Calculations on orthorhombic CsMgPO4 (space group No. 62) with r²SCAN yield a volume of 17.1 Å³/atom. Experimentally, CsMgPO4 (Pnma) has a volume of 17.02 Å³/atom (293 K, diffraction).
Calculations on MgHgCd2Se4 (space group I-42m) with r²SCAN yield a volume of 28.3 Å³/atom.
With r²SCAN, we obtain for cubic GdRhTe (space group No. 216) a volume of 23.4 Å³/atom.
Calculations on tetragonal Ti2In (space group No. 139) with r²SCAN yield a volume of 18.6 Å³/atom.
Calculations on tetragonal LaZrIr (space group No. 129) with r²SCAN yield a volume of 24.9 Å³/atom.
Calculations on rhombohedral La3BiO6 (space group No. 148) with HSE yield a volume of 18.0 Å³/atom.
Calculations on SrNi2F6 (space group P-31m) with r²SCAN yield a volume of 13.8 Å³/atom.
Calculations on CsBi5S8 (space group C2/m) with r2SCAN+rVV10 yield a volume of 28.6 Å³/atom.
Calculations on orthorhombic ScSbS3 (space group No. 62) with HSE yield a volume of 23.7 Å³/atom.
Calculations on Ca2Ni12As7 (space group P-6) with r²SCAN yield a volume of 13.6 Å³/atom.
Calculations on hexagonal Y3Ge3Si2 (space group No. 189) with r²SCAN yield a volume of 20.9 Å³/atom.
Calculations on inverse spinel NiFe2O4 (space group No. 74) with r²SCAN yield a volume of 10.2 Å³/atom.
Calculations on Cd5SeS4 (space group R3m) with r²SCAN yield a volume of 26.0 Å³/atom.
With r2SCAN+rVV10, we obtain for monoclinic GaSiO3 (space group No. 15) a volume of 11.1 Å³/atom.
With r2SCAN+rVV10, we obtain for rhombohedral Sc5BSe4 (space group No. 166) a volume of 19.2 Å³/atom.
Calculations on tetragonal K2NiO2 (space group No. 139) with r2SCAN+U yield a volume of 19.7 Å³/atom. In experiments on it, the volume is 20.06 Å³/atom (diffraction).
With r2SCAN+rVV10, we obtain for monoclinic Ag2In2SiSe6 (space group No. 9) a volume of 25.6 Å³/atom.
Calculations on half-Heusler YAuPb with r²SCAN yield a volume of 26.1 Å³/atom. Experiment gives it a volume of 25.39 Å³/atom (diffraction).
Calculations on monoclinic BaMgCrF7 (space group No. 14) with r2SCAN+U yield a volume of 12.9 Å³/atom.
Calculations on chalcopyrite CuGaSe2 with r2SCAN+rVV10 yield a volume of 21.5 Å³/atom. When CuGaSe2 (I-42d) is measured, the volume is 21.76 Å³/atom (293 K, diffraction).
Calculations on tetragonal Ga4GeSb2Te (space group No. 82) with HSE yield a volume of 27.8 Å³/atom.
Calculations on monoclinic Cu2ZnSnTe3S (space group No. 8) with r2SCAN+rVV10 yield a volume of 25.8 Å³/atom.
Calculations on orthorhombic Ca2HfO4 (space group No. 61) with PBE0 yield a volume of 13.8 Å³/atom.
With r²SCAN, we obtain for monoclinic MgIrO4 (space group No. 13) a volume of 10.8 Å³/atom.
Calculations on trigonal PbSiTeO6 (space group No. 149) with HSE yield a volume of 13.1 Å³/atom.
With r2SCAN+rVV10, we obtain for orthorhombic LiGaS2 (space group No. 33) a volume of 19.8 Å³/atom. In experiments on LiGaS2 (Pna21), the volume is 19.90 Å³/atom (diffraction).
With r²SCAN, we obtain for rhombohedral ZnGaAsS (space group No. 160) a volume of 21.3 Å³/atom.
Calculations on Sr2CuO4 (space group I4/mmm) with r²SCAN yield a volume of 13.0 Å³/atom.
With GGA-PBEsol, we obtain for hexagonal AlHf4N3 (space group No. 194) a volume of 13.4 Å³/atom.
Calculations on Cd2FeSbO6 (space group P21/c) with r²SCAN yield a volume of 11.5 Å³/atom.
Calculations on orthorhombic ThRe2Si2 (space group No. 74) with r²SCAN yield a volume of 17.9 Å³/atom.
Calculations on rhombohedral ZnAlPS (space group No. 160) with r2SCAN+rVV10 yield a volume of 19.9 Å³/atom.